Simulation summary

Compound & Symmetry & Functional & V/N [Å^3/atom] & expt. \\
\hline
Ba5Ce4ZrO15 & No. 12 & HSE06 & 16.5 & - \\
ordered Mg0.5Zn0.5Te0.5S0.5 & No. 160 & r2SCAN+rVV10 & 25.5 & - \\
BaAgBiSe3 & No. 63 & HSE06 & 28.0 & - \\
BaBi2O4 & No. 12 & r2SCAN+rVV10 & 18.8 & - \\
Ti6N & No. 162 & r2SCAN & 15.4 & - \\
AgSe & No. 12 & optB86b-vdW & 23.5 & - \\
TiNbN2 & No. 123 & r2SCAN & 10.2 & - \\
AgCr2Te4 & No. 227 & r2SCAN & 27.1 & volume 26.25 Å³/atom (diffraction) \\
ScPt2Si & No. 63 & optB86b-vdW & 15.9 & - \\
K3InSb2 & Ibam & r2SCAN & 40.1 & - \\
DyInO3 & No. 62 & r2SCAN & 12.9 & - \\
Cu2CdO4 & No. 88 & r2SCANh & 10.6 & - \\
ordered BePbAs0.5P1.5 & No. 5 & r2SCAN+rVV10 & 21.3 & - \\
Cu2SiO3 & Cmc21 & r2SCAN & 11.9 & - \\
Hf3CBi & No. 63 & r2SCAN+rVV10 & 18.6 & - \\
NaCl-type CdS & - & HSE06 & 20.3 & CdS (F-43m): volume 24.81 Å³/atom (diffraction) \\
HfZr2N4 & No. 62 & r2SCAN & 12.0 & - \\
Y2ThCo & Pnma & r2SCAN & 26.9 & - \\
Fe3Pt & No. 194 & r2SCAN & 13.2 & Fe3Pt (Pm-3m): volume 12.97 Å³/atom (diffraction) \\
Sc3SeS2 & No. 194 & PBEsol & 17.9 & - \\
La3AlBr3 & No. 221 & r2SCAN & 33.7 & - \\
Bi5Fe2O12 & No. 12 & r2SCAN+U & 13.6 & - \\
Ag2ZnSnS4 & No. 121 & HSEsol & 22.3 & - \\
orthorhombic-I ZrO2 & - & r2SCAN+rVV10 & 11.2 & ZrO2 (P21/c): volume 11.73 Å³/atom (298 K, diffraction) \\
NiAsO3 & No. 162 & r2SCAN & 12.5 & - \\
AgAlTeS & No. 9 & HSE06 & 25.8 & - \\
MgRu2Si2 & No. 139 & r2SCAN & 15.7 & - \\
NaMgVO4 & No. 63 & r2SCAN+U & 11.9 & - \\
ordered Sc0.5Ga0.5N & No. 33 & r2SCAN & 12.8 & - \\
rutile NbO2 & P42/mnm & r2SCAN & 11.8 & NbO2 (I41/a): volume 11.71 Å³/atom (diffraction) \\
LaCoO3 & R-3c & r2SCAN+U & 11.2 & LaCoO3 (Pm-3m): volume 11.15 Å³/atom (diffraction) \\
K2SnP2 & No. 72 & r2SCAN+rVV10 & 30.8 & - \\